First-principles data

B3PW91 gives CrMg₆N₈W in Cm (remark: doubtful: it includes the strain energy of another functional's geometry) an alloy formation enthalpy from the C2/m parent compounds Mg₃CrN₄ and Mg₃WN₄ of 9.325 meV/atom.

BEEF-vdW gives the (101̄1) facet of Al₂PrSi₂ in P3̄m1 (film thickness 6.4 Å) a net magnetization of 0.5 μ_B/atom.

HSE06 gives a bismuth atom occupying a gallium lattice site in chalcopyrite CuGaTe₂ (sublattice concentration 1/8) a ΔE_sub of 1.7 eV.

HSE06 predicts that the (101) facet of GaRhSr in P4/nmm (film thickness 7.5 Å) (remark: doubtful: it includes the strain energy of another functional's geometry) has a surface energy of 1.0 J/m².

r²SCAN+SOC predicts that GeZr in Pnma (remark: doubtful: it includes the strain energy of another functional's geometry) has a formation energy of -0.9 eV/atom.

r2SCAN gives a (110) film of CuMoZr₂ (~7 Å thick, outermost Cu replaced by Zn) a density of states within about 0.2 eV of the Fermi energy of 0.926 states/eV per atom.

r2SCAN gives AsGe₂La₄Ni₄P in Imm2 a crystal density of 7.025 g/cm3, an average nearest-neighbor distance of 2.603 Å, an a-axis lattice constant of 4.104 Å, a cell length b of 16.80 Å, a cell parameter along the c axis of 7.141 Å and an average distance between As and its 3 nearest neighbours of 2.435 Å.

r2SCAN predicts that the (010) facet of Ir₂Si in Pnma (film thickness 4.0 Å) has a surface energy of 2.4 J/m².

PBEsol gives CdIn₃Mg₂Sc₆ in C2/m (remark: doubtful: the cell and its end members may not have kept one structure) an alloy formation enthalpy from the P4/mmm parent compounds MgSc₂In and CdSc₂In of 5.822 meV/atom.

r2SCAN predicts that a barium atom occupying a strontium lattice site in Pt₃SnSr₂ in R3̄m (sublattice concentration 1/8) has a density of states within about 0.4 eV of the Fermi energy of 0.429 states/eV per atom.

r2SCAN gives W9Sn2Pt16 in Immm (close pair) a density of states within about 0.4 eV of the Fermi energy of 0.515 states/eV per atom.

HSE12s gives ordered RuGe₀.₁₂₅Si₀.₈₇₅ in P4/mmm a density of states within about 0.4 eV of the Fermi energy of 0.112 states/eV per atom.

HISS predicts that the (11-20) surface of AlBiS2 in R-3m (7.0 Å film) has an ionization potential of 5.0 eV.

LDA predicts that Pd substituting for Co (site 4 of 7) in IrCo6 in P-6m2 (8.33% Pd) has a density of states within about 0.4 eV of the Fermi energy of 1.101 states/eV per atom, a spin polarisation in the vicinity of the Fermi level of -28.53 %, a total magnetization of the cell of 18.18 Bohr magnetons and a maximum atom-resolved spin moment of 1.783 Bohr magnetons.

r2SCAN predicts that a rhodium atom occupying a silicon lattice site in cubic CaO₃Si perovskite (sublattice concentration 1/8) has an a-axis lattice constant of 3.614 Å, an avg. dopant–NN distance (6 neighbors) of 1.922 Å and a volume change per atom of 3.685 %.

WC predicts that the (110) surface of Ti2Pd2InBi in I-42d (6.6 Å film) (remark: doubtful: it includes the strain energy of another functional's geometry) has a surface energy of 1.6 J/m².

PET-MAD-S 1.6 (machine-learned potential) predicts that CSi₆Sn in I2₁2₁2₁ has a K0 of 93 GPa.

r2SCAN predicts that the (11-20) surface of HgZn4STe4 in R3m (8.5 Å film) has an EA of 3.7 eV.

HSE06 gives AgCd₂CuTi₈ in Pmm2 (remark: doubtful: it includes the strain energy of another functional's geometry) an alloy formation enthalpy from the Pmmn parent compounds Ti₄CdAg and Ti₄CdCu of 2.612 meV/atom.

PBEsol gives the (110) facet of AuSn₄ in I4₁/a (film thickness 6.6 Å) a density of states within about 0.2 eV of the Fermi energy of 0.434 states/eV per atom.

PBEsol gives a (110) film of CaYPt2 (about 10 Å thick (on the ordered crystal's own axes), with Ba for the outermost Ca) an average nearest-neighbor distance of 2.808 Å, a geometric thickness (center to center of the outermost atoms) of 9.826 Å and a separation between a replacement atom and the closest atom in the rest of the thin film of 3.030 Å.

r²SCAN+rVV10 predicts that Au₄Fe₂Pd₃ in C2/m has a net magnetization of 0.8 μ_B/atom.

BEEF-vdW predicts that the (101̄0) facet of In₂Sn₇ in P3̄1m (film thickness 19.7 Å) (remark: doubtful: it includes the strain energy of another functional's geometry) has a surface energy of 0.4 J/m².

PBEsol predicts that Nb₃Se in Pm3̄n has a density of states within about 0.4 eV of the Fermi energy of 0.543 states/eV per atom, a Hill-averaged shear modulus GH of 83.39 GPa, an E_VRH of 216.8 GPa, an elastic constant C11 of 291.4 GPa, an elastic constant C12 of 125.5 GPa and an elastic constant C44 of 83.67 GPa.

HISS gives the (110) surface of Zr8N3O2 in C2/m (5.5 Å film) a work function φ of 3.1 eV.

evGW0@r²SCAN predicts that a sheet of HRhS2 in Pmn21 (1 layer) has a theoretical band gap of 1.8 eV.

rMS-RPBEl gives a sheet of SSeW in Pnma (number of layers: 1) a theoretical min. direct gap of 1.725 eV. Experimentally, SSeW (alloy, P63/mmc) has an optical gap of 1.77 eV (1 layer, micro-photoluminescence peak).

PET-OMAD-S (machine-learned potential) predicts that the (001) facet of AgS₂ in Pa3̄ (film thickness 12.2 Å) has a surface energy of 0.2 J/m².

r2SCAN predicts that a neutral oxygen vacancy defect in AlCOY in P6₃mc (vs. pure elements, 32 atoms/cell) has a formation energy of 6.5 eV.

r2SCAN gives a germanium atom occupying an aluminum lattice site (site 4 of 5) in Al₅AsGaP₅ in P3m1 (sublattice concentration 1/20) an a-axis lattice constant of 3.901 Å, a cell parameter along the c axis of 19.05 Å, an avg. dopant–NN distance (4 neighbors) of 2.412 Å and a volume change per atom of 0.134 %.

HSEsol predicts that the (101̄0) facet of Al₂GaP₃ in P31m (film thickness 5.8 Å) has an ionization potential of 6.3 eV.

r²SCAN+SOC predicts that a neutral indium antisite on the silver site in AgAu₂In₂Sn in P4̄m2 (vs. pure elements, 24 atoms/cell) (remark: doubtful) has a formation energy of -0.9 eV.